β-cupric pyrophosphate, at 12 gigapascals
functional: PBEsol
volume: 10.0 Å³ per atom
lab value: Cu2P2O7 (C2/m) at ambient pressure: volume = 10.91 Å³/atom (diffraction)

PdCo3Si4 in R3, -1% (10-10) biaxial strain
functional: WC
computed band gap: 0.00 eV

defect chalcopyrite HgAl2Se4 in I-4, -1.5% biaxial strain in the (110) plane
functional: PBEsol
energy relative to the unstrained cell: 2.768 meV/atom
mean in-plane stress, positive in tension: -1.157 GPa

MoW3S4Te4 in P3m1
functional: rev-vdW-DF2
lattice constant a: 3.344 Å
lattice constant c: 26.49 Å
density: 8.327 g/cm³
mean distance to the nearest neighbour: 2.557 Å
shortest distance from Mo to its first shell of neighbours: 2.433 Å
longest distance from Mo to its first shell of neighbours: 2.719 Å

W3Ta in Ama2, [001] axis strained uniaxially by +0.75%
functional: EAM (force field)
energy relative to the unstrained cell: 0.780 meV/atom
uniaxial stress, positive in tension: 1.965 GPa

zinc blende ZnTe
functional: PBE0
computed smallest direct gap: 3.088 eV
lab value: band gap = 2.39 eV (2 K)

NaCu3Cr2F12 in Cmmm
functional: r²SCAN
largest spin moment on one atom: 2.900 μB

NiWMo in P3m1
functional: PET-OMat-S (machine-learned potential)
elastic constant C11: 217.5 GPa
elastic constant C12: 350.2 GPa
elastic constant C13: 117.3 GPa
elastic constant C33: 417.2 GPa
elastic constant C44: -71.23 GPa